Calculated properties

crystal  symmetry  case  measured  method  average volume per atom [Å³ per atom]
monoclinic Cd₁₀Au₃AgMg₂  Cm  -  -  r²SCAN  20.3
tetragonal Sn₄Ag₃LiBa₂  P-4m2  -  -  SCAN  26.3
shandite-type Pb₂Rh₃S₂  -  -0.8% (0001) biaxial strain  -  PET-OMAD-S (machine-learned potential)  18.3
C5FeO5  C2/c  +1% biaxial strain in the (001) plane  unstrained C5FeO5 (C2/c): volume = 16.01 Å³/atom (diffraction)  PET-OMat-S+D3(BJ) (machine-learned potential)  16.0